Computed values

SnZr$_2$HfSe$_8$ (I-4, No. 82) by DFT-LDA => hole mass (harmonic mean over directions) 0.354 m_e
Ti$_3$ZrSi$_2$Ge$_2$ (Pm, No. 6) by GGA-PBE (remark: doubtful: it includes the strain energy of another functional's geometry) => formation energy -0.68 eV per atom
Si$_2$CGe (P-4m2, No. 115) by GGA-PBE => volume 15.3 Å³ per atom
SrZrO3 (Pm-3m), on the lattice of SrTiO3 by PW91 => theoretical band gap 3.63 eV
MnHgTe$_2$ (P-4m2, No. 115) by PET-OMat-S (machine-learned potential) (remark: not the ground state) => formation energy -0.14 eV per atom
PbCaF$_4$ (R-3m, No. 166), +2% (0001) biaxial strain by GGA-PBEsol => volume 15.5 Å³ per atom
Ru2PtAg (P3m1), at 12 GPa by DFT-LDA => density of states within about 0.4 eV of the Fermi level 0.636 states/eV per atom
CsI (Pm-3m, No. 221), in the TlI lattice by GGA-PBE (remark: doubtful) => hole mass (harmonic mean over directions) 0.686 m_e
TiO$_2$ (Fm-3m, No. 225), in the HfO$_2$ lattice by AM05 => theoretical smallest direct gap 1.429 eV; vs lab value: unstrained TiO2 (anatase, I41/amd): smallest direct gap = 3.98 eV (experiment quoted from earlier work)
PbGeSiO$_6$ (P2, No. 3) by GGA-PBE => volume 18.1 Å³ per atom
Al$_2$RuWTi (I4mm, No. 107), uniaxial [100] strain of +1% by GGA-PBEsol => density of states within about 0.2 eV of the Fermi level 0.735 states/eV per atom, uniaxial stress, positive in tension 1.042 GPa
body-centered cubic Li by GGA-PBE => elastic constant C44 11.07 GPa, Poisson's ratio (Hill average) 0.360; vs lab value: C44 = 8.78 GPa (bcc, single crystal, 298 K), Poisson's ratio = 0.36 (bcc, 298 K)
simple cubic Bi (Pm-3m) by GGA-PBEsol => elastic constant C44 4.60 GPa, Poisson's ratio (Hill average) 0.351; vs lab value: Bi (α-As type, R-3m): Poisson's ratio = 0.33
GeSb$_2$S$_4$ (R3m, No. 160) by r²SCAN+rVV10 => formation energy -0.27 eV per atom
Cr$_2$NaK$_3$O$_8$ (P-3m1, No. 164), uniaxial [0001] strain of -1% by DFT-LDA => theoretical smallest direct gap 2.983 eV
Ga$_2$AsSb (R3m, No. 160), in the In$_2$AsSb lattice by GGA-PBE => mean distance to the nearest neighbour 2.706 Å, mean distance from the Ga site to its 4 nearest neighbours 2.770 Å
GaIn$_2$YSb$_4$ (Pmm2, No. 25) by MACE-MPA-0 (machine-learned potential) => formation energy -0.19 eV per atom
Ni2CuSn (Ama2), -0.5% biaxial strain in the (001) plane by GGA-PBEsol => lattice constant a 4.215 Å, lattice constant b 9.176 Å, lattice constant c 5.280 Å, density 9.745 g/cm³, mean distance to the nearest neighbour 2.533 Å, shortest distance from Cu to its first shell of neighbours 2.508 Å
InGaAl4N6 (Cm), -1% biaxial strain in the (010) plane by HSE06@PBE => theoretical smallest direct gap 3.598 eV
ZrS2, sheet, on the lattice of SnS2 by HSE06 hybrid DFT => theoretical band gap 2.07 eV
hexagonal GdCl$_3$, [0001] axis strained by +2%, remaining dimensions unchanged by r2SCAN meta-GGA => magnetic moment 1.75 μB per atom; vs lab value: unstrained GdCl3 (P63/m): saturation moment per atom = 1.75 μB
Cd$_2$SeTe (P-4m2, No. 115) by bond-order (force field) => volume 30.6 Å³ per atom
NbTaLi$_2$O$_6$ (C2, No. 5), uniaxial [001] strain of +0.5% by GGA-PBEsol => longest distance from O to its first shell of neighbours 2.094 Å, mean transverse strain 0.013 %
ZrSi (Cmmm, No. 65) by GGA-PBEsol (remark: without LO-TO splitting) => highest zone-center phonon 331 cm⁻¹
MgCdHgS3 (P3m1) by revPBE => theoretical smallest direct gap 0.780 eV
CdMgBr$_4$, nanosheet by HSE03 => ionization energy 7.82 eV
PbGaTi$_6$ (P-6m2, No. 187), under an applied pressure of 4 GPa by GGA-PBE => volume 17.0 Å³ per atom
Ba2PTaO6 (P4/mmm) by SevenNet-0 (machine-learned potential) (remark: doubtful: it relaxed to a cell whose proportions differ from the given one's by over 8%) => volume 14.7 Å³ per atom
PbMnCl2I2, sheet by GGA-PBEsol (remark: doubtful) => electron effective mass 2.09 electron masses
AlGaN$_2$ (R-3m, No. 166), under an applied pressure of 12 GPa by HSE06@PBE => theoretical band gap 4.03 eV
CdZnS2 (P3m1) by HSE06@PBE => theoretical band gap 2.27 eV
TiSiO4 (Cmmm) by SCAN => theoretical band gap 1.55 eV